Calculated properties

crystal & space group & case & functional & remark & net spin moment [μB/atom] & observed \\
\hline
HfMn & No. 221 & - & r²SCAN & doubtful: the cell isn't fully relaxed & 0.8 & - \\
K2Mn3Ge5O14 & No. 2 & - & PBE+U & - & 0.2 & - \\
VFeNiGe & No. 216 & - & LDA & - & 0.2 & - \\
FePt3 & P4/mmm & -0.8% uniaxial strain along [001] & PBEsol & - & 0.0 & unstrained Fe0.25Pt0.75 (alloy, Fm-3m): saturation moment per atom 0.94 μB (4.2 K, magnetization) \\
CoRuAl & No. 216 & on the lattice of CoCuAl & LDA & - & 0.6 & - \\
MnNiZn2Te4 & Pmm2 & -1% biaxial strain in the (001) plane & PBE & doubtful: the k-mesh, or the interpolation on it, may be too coarse & 0.4 & - \\
α-MnS & - & - & SCAN & not the ground state & 2.4 & - \\
rutile VO2 & - & spins alternating (101) planes & PBE & - & 0.0 & - \\
V2SeO4F2 & No. 74 & - & r²SCAN & - & 0.4 & - \\
MnBr2 & - & sheet, on the lattice of FeBr2 & LDA & - & 1.7 & - \\
HfTi2VO8 & No. 8 & +3% biaxial strain in the (001) plane & PBEsol & - & 0.1 & - \\
paraelectric hexagonal YMnO3 & - & +2% biaxial strain in the (10-10) plane & LDA+U & - & 0.8 & YMnO3 (hexagonal, P63cm): saturation moment per atom 0.04 μB (in a saturating field, average per Mn over oxygen-deficient strained film on Al2O3 with coexisting ferromagnetic and antiferromagnetic regions, SQUID magnetometry) \\
Gd2La5Pt16 & No. 121 & - & PBE+U & - & 0.6 & - \\
MnPd2Li & No. 225 & on the lattice of MnPd2Sb & PBE+D2 & - & 1.2 & - \\
CoCrS2I2 & - & two-dimensional structure & PBEsol+U & - & 0.8 & - \\
Mn2SeSO8 & No. 38 & -1% biaxial strain in the (001) plane & PBE & - & 0.8 & - \\